Calculated properties

TASK predicts that rock-salt mercury(II) telluride (space group Fm-3m) (at 2 GPa) has a near-Fermi-level density of states (DOS, window half-width ≈ 0.2 eV) of 0.537 states/eV per atom and a mean Fermi velocity ⟨v$_{F}$⟩ of 8.218 10⁵ m/s.
OFR2 predicts that BaMgCu (space group P4/nmm) (+2% biaxial strain in the (001) plane, other dimensions held) has a near-Fermi-level density of states (DOS, window half-width ≈ 0.2 eV) of 0.832 states/eV per atom.
SCAN+rVV10 gives NbCu7 (space group Fm-3m) a near-Fermi-level density of states (DOS, window half-width ≈ 0.2 eV) of 0.423 states/eV per atom, a DOS spin polarization near E$_{F}$ of 37.22 % and a highest spin moment of any atom of 1.039 μB.
r2SCAN meta-GGA gives La2Pd4Ga3Si (space group P-4m2) (remark: doubtful) a near-Fermi-level density of states (DOS, window half-width ≈ 0.2 eV) of 0.520 states/eV per atom.
DFT (PBEsol) gives CaCoP$_{2}$Rh (space group I-4m2) (at 16 GPa) a near-Fermi-level density of states (DOS, window half-width ≈ 0.2 eV) of 0.596 states/eV per atom and a highest spin moment of any atom of 0.000 μB.
rSCAN predicts that BaScTi2O6 (space group P4/mmm) (on the lattice of BaLaTi2O6) has a near-Fermi-level density of states (DOS, window half-width ≈ 0.2 eV) of 0.443 states/eV per atom.
DFT (PBEsol) predicts that BaCu$_{2}$P$_{2}$ (space group I4/mmm) ((100) biaxial strain, ε = +3.6%) has a near-Fermi-level density of states (DOS, window half-width ≈ 0.2 eV) of 0.496 states/eV per atom, a strain energy E$_{s}$ of 21.26 meV atom⁻¹ and a mean in-plane normal stress in the tension-positive convention of 4.926 GPa.
DFT-LDA gives MgMo$_{2}$P$_{4}$Zn (space group P-3m1) a near-Fermi-level density of states (DOS, window half-width ≈ 0.2 eV) of 0.249 states/eV per atom.
r2SCAN+SOC predicts that Pd3S (space group Cmcm) (+1.5% uniaxial strain along [100]) has a near-Fermi-level density of states (DOS, window half-width ≈ 0.2 eV) of 0.356 states/eV per atom.
HSE06 hybrid DFT gives MnPtCu2 (space group P4/mmm) (at 2.5 GPa) a near-Fermi-level density of states (DOS, window half-width ≈ 0.2 eV) of 0.163 states/eV per atom, a DOS spin polarization near E$_{F}$ of -2.40 % and a highest spin moment of any atom of 4.391 μB.
DFT-LDA predicts that Ag$_{3}$In (space group I4/mmm) (-1.6% [001] uniaxial strain) has a near-Fermi-level density of states (DOS, window half-width ≈ 0.2 eV) of 0.287 states/eV per atom and a mean Fermi velocity ⟨v$_{F}$⟩ of 13.00 10⁵ m/s.
r2SCAN meta-GGA predicts that Al$_{5}$Mn$_{2}$Mo (space group I4/mmm) (-1.5% [100] uniaxial strain) has a near-Fermi-level density of states (DOS, window half-width ≈ 0.2 eV) of 0.439 states/eV per atom, a DOS spin polarization near E$_{F}$ of 18.49 %, a highest spin moment of any atom of 2.790 μB, a strain energy E$_{s}$ of 1.392 meV atom⁻¹ and a σ (uniaxial, tension positive) of -2.086 GPa.
DFT-LDA gives N$_{2}$TiV (space group R-3m) a near-Fermi-level density of states (DOS, window half-width ≈ 0.2 eV) of 0.550 states/eV per atom and a mean Fermi velocity ⟨v$_{F}$⟩ of 4.672 10⁵ m/s.
HSE06 hybrid DFT gives Au$_{3}$Ta (space group I4/mmm) a near-Fermi-level density of states (DOS, window half-width ≈ 0.2 eV) of 0.307 states/eV per atom, a mean Fermi velocity ⟨v$_{F}$⟩ of 6.505 10⁵ m/s, a shear modulus (VRH average) of 53.22 GPa, a VRH Young's modulus of 146.6 GPa, an elastic tensor component C$_{11}$ of 267.8 GPa and an elastic tensor component C$_{12}$ of 134.7 GPa.
r2SCAN meta-GGA gives Rh8Ga (space group I4/mmm) (on the lattice of Mn8Ga) (remark: doubtful) a near-Fermi-level density of states (DOS, window half-width ≈ 0.2 eV) of 1.064 states/eV per atom.
r2SCAN meta-GGA predicts that Cu$_{4}$Pd (space group C2/m) has a near-Fermi-level density of states (DOS, window half-width ≈ 0.2 eV) of 0.306 states/eV per atom.
DFT-LDA predicts that AlCTi$_{2}$ MAX phase (space group P6$_{3}$/mmc) (-1% [1-100] uniaxial strain) has a near-Fermi-level density of states (DOS, window half-width ≈ 0.2 eV) of 0.333 states/eV per atom, a strain energy E$_{s}$ of 1.327 meV atom⁻¹ and a σ (uniaxial, tension positive) of -3.173 GPa.
WC+SOC predicts that an atomically thin sheet of Re$_{2}$S$_{2}$SeTe (constrained to the W$_{2}$S$_{2}$SeTe lattice) has a near-Fermi-level density of states (DOS, window half-width ≈ 0.2 eV) of 0.430 states/eV per atom.
rMS-RPBEl predicts that Al$_{4}$Pd$_{2}$Sc$_{3}$ (space group P-6) has a near-Fermi-level density of states (DOS, window half-width ≈ 0.2 eV) of 0.368 states/eV per atom.
mBEEF gives Al$_{8}$Ir (space group I4/mmm) (at 20 GPa) a near-Fermi-level density of states (DOS, window half-width ≈ 0.2 eV) of 0.373 states/eV per atom.
HSE06 hybrid DFT gives AuCoCuNi$_{2}$ (space group P4mm) ((001) biaxial strain, ε = +0.8%) a near-Fermi-level density of states (DOS, window half-width ≈ 0.2 eV) of 0.261 states/eV per atom, a DOS spin polarization near E$_{F}$ of -9.27 % and a highest spin moment of any atom of 1.960 μB.
HSE06+D3(BJ) predicts that 3R-niobium(IV) sulfide (at 2 GPa) has a near-Fermi-level density of states (DOS, window half-width ≈ 0.2 eV) of 0.649 states/eV per atom and a mean Fermi velocity ⟨v$_{F}$⟩ of 3.242 10⁵ m/s.
SCAN+rVV10 gives Mo3CrN4 (space group R-3m) (remark: doubtful) a near-Fermi-level density of states (DOS, window half-width ≈ 0.2 eV) of 0.475 states/eV per atom and a highest spin moment of any atom of 2.703 μB.
rev-vdW-DF2 predicts that Cu$_{2}$GeO$_{6}$Sn (space group Pmm2) ((001) biaxial strain, ε = -0.5%) has a near-Fermi-level density of states (DOS, window half-width ≈ 0.2 eV) of 0.471 states/eV per atom, a strain energy E$_{s}$ of 0.487 meV atom⁻¹ and a mean in-plane normal stress in the tension-positive convention of -0.911 GPa.
WC gives Fe$_{4}$SiTi$_{3}$ (space group Im-3m) (at 15 GPa) a near-Fermi-level density of states (DOS, window half-width ≈ 0.2 eV) of 0.172 states/eV per atom.
optB86b-vdW predicts that NiAgPd2In2 (space group P3m1) has a near-Fermi-level density of states (DOS, window half-width ≈ 0.2 eV) of 0.445 states/eV per atom.
r2SCAN+rVV10 predicts that MgPb$_{2}$Se$_{4}$Zn (space group Pmmm) has a near-Fermi-level density of states (DOS, window half-width ≈ 0.2 eV) of 0.131 states/eV per atom.
HSE12 gives Cu$_{4}$Fe$_{3}$ (space group R3) (remark: doubtful: the cells may be in different spin or electronic states, so their differences needn't come from the stated change) a near-Fermi-level density of states (DOS, window half-width ≈ 0.2 eV) of 0.248 states/eV per atom, a DOS spin polarization near E$_{F}$ of -19.45 % and a highest spin moment of any atom of 3.234 μB.
r2SCAN meta-GGA predicts that RuTi2O6 (space group P312) (on the lattice of TaTi2O6) has a near-Fermi-level density of states (DOS, window half-width ≈ 0.2 eV) of 0.321 states/eV per atom, a DOS spin polarization near E$_{F}$ of -99.97 % and a highest spin moment of any atom of 1.400 μB.
WC predicts that Ba$_{2}$IrN$_{6}$ (space group Fm-3m) has a near-Fermi-level density of states (DOS, window half-width ≈ 0.2 eV) of 1.240 states/eV per atom.
rSCAN gives GaMn$_{3}$ (space group P6$_{3}$/mmc) (at 6 GPa) (remark: not the ground state) a near-Fermi-level density of states (DOS, window half-width ≈ 0.2 eV) of 0.870 states/eV per atom, a DOS spin polarization near E$_{F}$ of -12.22 % and a highest spin moment of any atom of 1.912 μB. Experiment gives GaMn3 (I4/mmm) at ambient pressure an ordered moment of 3 μB (powder, for Mn, neutron diffraction).
HSE06 hybrid DFT gives Al$_{2}$NiPt (space group P4/mmm) a near-Fermi-level density of states (DOS, window half-width ≈ 0.2 eV) of 0.271 states/eV per atom and a mean Fermi velocity ⟨v$_{F}$⟩ of 9.863 10⁵ m/s.